* Ba₄ScPu₃O₁₂ in No. 229: r2SCAN Pu local moment 3.29 μB
* Mn4BiSb3 in Pmm2: r2SCAN Bi local moment -0.18 μB
* Ra₂NpO₂(PO₄)₂ in No. 12: r2SCAN+U Np local moment 0.80 μB
* CrAu₈Ga₂ in No. 12: r2SCAN Cr local moment 3.80 μB
* SrEuAg₂S₂F₂ in No. 99: r2SCAN Eu local moment 6.69 μB
* Sr₂ZrVO₆ in No. 14: r2SCAN+U V local moment 0.79 μB
* CrS₂ (chromium disulfide) in No. 164: r2SCAN+rVV10 Cr local moment 2.43 μB, S local moment -0.23 μB
* Ru2FeSn in Fm-3m: r2SCAN Ru local moment 0.56 μB, Fe local moment 3.35 μB [observed: ordered moment = 0.4 μB (for Ru, 15 K, neutron powder diffraction), ordered moment = 3.16 μB (for Fe, at 15 K, by neutron diffraction, on a powder)]